Crystal	Symmetry	Case	Method	Result	experiment
Rh2Ir3Pt3	C222	-	r2SCAN meta-GGA	lattice parameter a 5.462 angstrom; b lattice parameter 7.741 angstrom; c-axis lattice parameter 5.469 angstrom; crystal density 19.64 g/cm3; mean nearest-neighbour distance 2.713 angstrom	-
ZnSnSSe	P3m1	under biaxial strain of +1% in the (0001) plane	r2SCAN+rVV10	lattice parameter a 3.896 angstrom; c-axis lattice parameter 15.77 angstrom; crystal density 4.729 g/cm3; mean nearest-neighbour distance 2.493 angstrom; minimum first-shell distance around Se 2.707 angstrom; first-shell Se bond distance (max.) 2.709 angstrom	-
AlTiO3	Pnma	-	r2SCAN meta-GGA	lattice parameter a 5.194 angstrom; b lattice parameter 7.101 angstrom; c-axis lattice parameter 4.854 angstrom; crystal density 4.558 g/cm3; mean nearest-neighbour distance 1.913 angstrom; minimum first-shell distance around Ti 2.040 angstrom	-
Mg2SnF6	P-62m	[0001] axis strained uniaxially by -1%	DFT (PBEsol)	lattice parameter a 5.114 angstrom; c-axis lattice parameter 5.353 angstrom; crystal density 3.853 g/cm3; mean nearest-neighbour distance 2.052 angstrom; minimum first-shell distance around Sn 2.436 angstrom; first-shell Sn bond distance (max.) 2.436 angstrom	-
Zn2Ni2NbTi	P-3m1	under biaxial strain of +1.5% in the (0001) plane	r2SCAN meta-GGA	lattice parameter a 4.318 angstrom; c-axis lattice parameter 5.088 angstrom; crystal density 7.862 g/cm3; mean nearest-neighbour distance 2.511 angstrom; minimum first-shell distance around Zn 2.494 angstrom; first-shell Zn bond distance (max.) 2.819 angstrom	-
rock-salt ScN	Fm-3m	-	HSE06 hybrid DFT	lattice parameter a 4.489 angstrom; crystal density 4.330 g/cm3; mean nearest-neighbour distance 2.244 angstrom; minimum first-shell distance around N 2.244 angstrom; first-shell N bond distance (max.) 2.244 angstrom	a = 4.505 Å (NaCl type), density 4.21 g/cm³ (cubic, theoretical density)
TiGa2	Cmmm	+2.4% uniaxial strain along [010]	r2SCAN meta-GGA	lattice parameter a 3.836 angstrom; b lattice parameter 12.43 angstrom; c-axis lattice parameter 3.932 angstrom; crystal density 6.634 g/cm3; mean nearest-neighbour distance 2.670 angstrom; minimum first-shell distance around Ti 2.686 angstrom	-
Ge4SiC5	R3m	external pressure of 4 GPa	r2SCAN+rVV10	lattice parameter a 2.995 angstrom; c-axis lattice parameter 46.80 angstrom; crystal density 5.188 g/cm3; mean nearest-neighbour distance 1.869 angstrom; minimum first-shell distance around Si 2.427 angstrom; first-shell Si bond distance (max.) 2.427 angstrom	-
Ga2MnPb2O6	R-3m	external pressure of 5 GPa	r2SCAN meta-GGA	lattice parameter a 5.759 angstrom; c-axis lattice parameter 15.44 angstrom; crystal density 7.916 g/cm3; mean nearest-neighbour distance 1.925 angstrom; mean distance between the lead site and the 9 closest atoms 2.762 angstrom	-
In8Al2P8BiSb	Pm	under biaxial strain of -2% in the (010) plane	r2SCAN meta-GGA	lattice parameter a 7.164 angstrom; b lattice parameter 4.296 angstrom; c-axis lattice parameter 17.01 angstrom; crystal density 4.968 g/cm3; mean nearest-neighbour distance 2.498 angstrom; minimum first-shell distance around Bi 2.634 angstrom	-
bcc W	-	[111] axis strained uniaxially by -0.75%	r2SCAN meta-GGA	lattice parameter a 3.169 angstrom; crystal density 19.18 g/cm3; mean nearest-neighbour distance 2.727 angstrom; minimum first-shell distance around W 2.727 angstrom; first-shell W bond distance (max.) 2.750 angstrom; mean transverse strain ε_trans 0.203 %	unstrained W (Im-3m): density 19.3 g/cm³ (bulk); unstrained W (bcc, Im-3m): a = 3.165 Å (298 K)
alpha-Mg2C3	-	external pressure of 6 GPa	HSE06 hybrid DFT	lattice parameter a 5.206 angstrom; b lattice parameter 6.270 angstrom; c-axis lattice parameter 3.623 angstrom; crystal density 2.377 g/cm3; mean nearest-neighbour distance 1.650 angstrom; minimum first-shell distance around C 1.314 angstrom	Mg2C3 (Pnnm): a = 5.279 Å (powder X-ray diffraction, on the paper's own axes); Mg2C3 (Pnnm) at ambient pressure: density 2.21 g/cm³ (X-ray density)
Mg2Ge5ZnO8	P4mm	external pressure of 2 GPa	r2SCAN+rVV10	lattice parameter a 3.710 angstrom; c-axis lattice parameter 15.07 angstrom; crystal density 4.844 g/cm3; mean nearest-neighbour distance 2.015 angstrom; minimum first-shell distance around O 1.894 angstrom; first-shell O bond distance (max.) 2.115 angstrom	-
CsCl-type YSb	Pm-3m	-	r2SCAN meta-GGA	lattice parameter a 3.803 angstrom; crystal density 6.361 g/cm3; mean nearest-neighbour distance 3.293 angstrom	YSb (Fm-3m): density 5.97 g/cm³ (298 K)
LuNi3Si2	P6/mmm	+0.5% biaxial strain in the (0001) plane	r2SCAN meta-GGA	lattice parameter a 5.104 angstrom; c-axis lattice parameter 3.576 angstrom; crystal density 8.382 g/cm3; mean nearest-neighbour distance 2.422 angstrom; minimum first-shell distance around Lu 2.947 angstrom; first-shell Lu bond distance (max.) 3.116 angstrom	-
Ca4Sb2S	I-42d	under biaxial strain of -0.5% in the (001) plane	HSE06 hybrid DFT	lattice parameter a 9.109 angstrom; c-axis lattice parameter 9.551 angstrom; crystal density 3.654 g/cm3; mean nearest-neighbour distance 2.963 angstrom; minimum first-shell distance around S 2.926 angstrom; first-shell S bond distance (max.) 2.926 angstrom	-
ZnMgSc6O2	Fm-3m	-	r2SCAN meta-GGA	lattice parameter a 8.825 angstrom; crystal density 3.783 g/cm3; mean nearest-neighbour distance 2.389 angstrom; minimum first-shell distance around Zn 3.120 angstrom; first-shell Zn bond distance (max.) 3.120 angstrom	-
CuLaBaS2Se	Cmcm	under biaxial strain of -1.5% in the (100) plane	r2SCAN meta-GGA	lattice parameter a 4.220 angstrom; b lattice parameter 13.57 angstrom; c-axis lattice parameter 10.95 angstrom; crystal density 5.117 g/cm3; mean nearest-neighbour distance 2.605 angstrom; minimum first-shell distance around La 2.891 angstrom	-
GaIn3As2Sb2	Pm	-	DFT (PBEsol)	lattice parameter a 7.600 angstrom; b lattice parameter 4.382 angstrom; c-axis lattice parameter 7.636 angstrom; crystal density 5.592 g/cm3; mean nearest-neighbour distance 2.634 angstrom; β (conventional cell) 109.4 °	-
ZnSiO3	Ibam	+2% uniaxial strain along [001]	r2SCAN meta-GGA	lattice parameter a 9.336 angstrom; b lattice parameter 10.68 angstrom; c-axis lattice parameter 5.585 angstrom; crystal density 3.376 g/cm3; mean nearest-neighbour distance 1.686 angstrom; minimum first-shell distance around Si 1.618 angstrom	unstrained ZnSiO3 (ilmenite, R-3): density 5.253 g/cm³ (X-ray density, powder X-ray diffraction)
ZrTaNb6	Amm2	-	r2SCAN meta-GGA	lattice parameter a 4.640 angstrom; b lattice parameter 6.724 angstrom; c-axis lattice parameter 9.529 angstrom; crystal density 9.267 g/cm3; mean nearest-neighbour distance 2.839 angstrom; minimum first-shell distance around Nb 2.805 angstrom	-
HgZnCuBSe4	I-4	-	HSE06 hybrid DFT	lattice parameter a 5.654 angstrom; c-axis lattice parameter 10.55 angstrom; crystal density 6.458 g/cm3; mean nearest-neighbour distance 2.243 angstrom	-
LuAgSi	P-62m	-	r2SCAN meta-GGA	lattice parameter a 6.909 angstrom; c-axis lattice parameter 4.119 angstrom; crystal density 9.096 g/cm3; mean nearest-neighbour distance 2.727 angstrom	a = 6.923, c = 4.11 Å
Zr6Ge2N	P-31m	under biaxial strain of -2% in the (11-20) plane	r2SCAN meta-GGA	lattice parameter a 6.202 angstrom; c-axis lattice parameter 5.332 angstrom; crystal density 6.472 g/cm3; mean nearest-neighbour distance 2.395 angstrom; minimum first-shell distance around N 2.331 angstrom; first-shell N bond distance (max.) 2.332 angstrom	-